Computed values

According to WC, Sc3AlN4 in Pm-3m (+3% biaxial strain in the (001) plane) has a calculated minimum vertical band gap of 0.254 eV.
At the MN12-SX level, cobalt digermanide (CoGe2) in #64 (+3% biaxial strain in the (100) plane) shows a density of electronic states g(E) within roughly 0.4 eV on either side of the Fermi level of 0.309 states/eV per atom.
According to PBEsol+U, MgZr3O in Pm-3m has a calculated energy gap of 0.00 eV.
According to HSE06, calcium magnesium germanide (CaMgGe) in #62 has a calculated energy gap of 0.31 eV.
At the OFR2 level, TaGeSi in C2/m shows a density of electronic states g(E) within roughly 0.2 eV on either side of the Fermi level of 0.272 states/eV per atom.
According to HISS, Ta2Cu3IrAl2 in P4mm (on the lattice of Ta2Ru3IrAl2) has a density of electronic states g(E) within roughly 0.2 eV on either side of the Fermi level of 0.466 states/eV per atom.
According to PBEsol, MgCdGe2As4 in #82 (at 1 GPa) has a cell volume per atom of 24.4 Å³/atom.
At the SOGGA level, CuIn3Sb2Te2 in #115 shows a cell volume per atom of 31.7 Å³/atom.
According to HSE06+D3, GaBr2I in #2 (at 2 GPa) has a largest Ga–ligand distance in the first coordination shell of 2.281 angstrom and a volume change of -18.24 %.
When unstrained ZrO2 (P42/nmc) is measured, the volume is 11.13 Å³/atom (diffraction). At the WC level, tetragonal zirconia (+1% biaxial strain in the (100) plane) shows a cell volume per atom of 11.2 Å³/atom.
According to MACE-MPA-0 (machine-learned potential), barium zinc tin arsenide (Ba2Zn2SnAs) in #187 (remark: without LO-TO splitting) has a top zone-centre optical mode of 183 cm-1.
At the r2SCAN level, MgBeSbH in #156 (remark: without LO-TO splitting) shows a top zone-centre optical mode of 1677 cm-1.
In experiments on unstrained Zr3N4 (cubic Th3P4 type, I-43d), the band gap is 1.6 eV (direct; spectroscopy combined with theory, soft X-ray spectroscopy). According to DD-RSH-CAM, c-zirconium(IV) nitride in #220 (+1% biaxial strain in the (110) plane) has a calculated energy gap of 1.51 eV.
In the lab, PbSe0.5Te0.5 (alloy, Fm-3m) shows a band gap of 0.3 eV (300 K, optical gap). According to HSE06, Pb2SeTe in #160 has a calculated energy gap of 1.10 eV.
According to r2SCAN, K2HfI6 in R-3 (remark: doubtful) has an electron effective mass of 1.31 m0.
At the HSE06 level, the Sc-Co-Pb compound ScCo2Pb in #225 shows a calculated energy gap of 0.00 eV.